{"compound": "wurtzite-derived Mg2PN3", "system": "-1% biaxial strain in the (100) plane", "method": "r2SCAN", "lattice parameter a [angstrom]": 9.792, "length of lattice vector b [angstrom]": 5.597, "unit-cell edge length c [angstrom]": 4.660, "theoretical density [g/cm^3]": 3.163, "average nearest-neighbour interatomic distance [angstrom]": 1.776, "shortest Mg nearest-neighbour distance [angstrom]": 2.067, "experiment": "Mg2PN3 (Cmc21): a = 9.759, b = 5.635, c = 4.743 Å (diffraction, on the paper's own axes)"}
{"compound": "Hf2Mo", "space_group": "No. 63", "system": "+1% uniaxial strain along [010]", "method": "HSE12", "computed VBM–CBM gap [eV]": 0.00}
{"compound": "TiNi2Al", "space_group": "I4/mmm", "method": "r2SCAN", "density of states N(E) averaged over approximately E_F ± 0.4 eV [states/eV per atom]": 0.740}
{"compound": "Y2AgAuTe", "space_group": "P-6m2", "method": "PBEsol", "remark": "without LO-TO splitting", "highest phonon wavenumber at q = 0 (without LO–TO splitting) [cm-1]": 199}
{"compound": "MnFeInGa", "space_group": "No. 47", "system": "-1% biaxial strain in the (010) plane", "method": "r2SCAN", "longest center-to-vertex distance in the In coordination polyhedron [angstrom]": 2.819, "(010) out-of-plane strain [%]": 0.845}
{"compound": "C15 TiCo2", "space_group": "No. 227", "system": "+1.8% shear strain between [001] and [110]", "method": "PBEsol", "density of states N(E) averaged over approximately E_F ± 0.2 eV [states/eV per atom]": 1.382, "strain energy per atom [meV per atom]": 1.692, "shear stress [GPa]": 2.558}
{"compound": "CdNi", "space_group": "No. 166", "method": "MS0", "density of states N(E) averaged over approximately E_F ± 0.2 eV [states/eV per atom]": 0.859}
{"compound": "Ti4PtAg", "space_group": "P4/mmm", "method": "EAM (force field)", "remark": "doubtful: it relaxed to a cell whose proportions differ from the given one's by over 8%", "G_Hill [GPa]": 30.12, "modulus of elasticity (Hill average) [GPa]": 82.72, "elastic tensor component C11 [GPa]": 162.8, "elastic tensor component C12 [GPa]": 60.78, "elastic tensor component C13 [GPa]": 100.0, "elastic tensor component C33 [GPa]": 129.7}
{"compound": "HgGaSTe", "space_group": "P-3m1", "method": "vdW-DF3-opt2", "computed VBM–CBM gap [eV]": 0.00}
{"compound": "BeCdSn2Sb4", "space_group": "No. 82", "method": "PET-OMAD-S (machine-learned potential)", "elastic tensor component C44 [GPa]": 26.20, "ν_H": 0.311, "longitudinal sound speed in the polycrystalline material [km/s]": 3.471, "v_t (polycrystal) [km/s]": 1.817, "Debye temperature (elastic) [K]": 193.4}
{"compound": "TiSnPtTe6", "space_group": "No. 156", "method": "LDA", "density of states N(E) averaged over approximately E_F ± 0.2 eV [states/eV per atom]": 0.515}
{"compound": "TeS2 (tellurium disulfide)", "space_group": "No. 5", "system": "+6.75% shear strain between [001] and [010]", "method": "HSE06+D3", "remark": "without LO-TO splitting", "highest phonon wavenumber at q = 0 (without LO–TO splitting) [cm-1]": 462}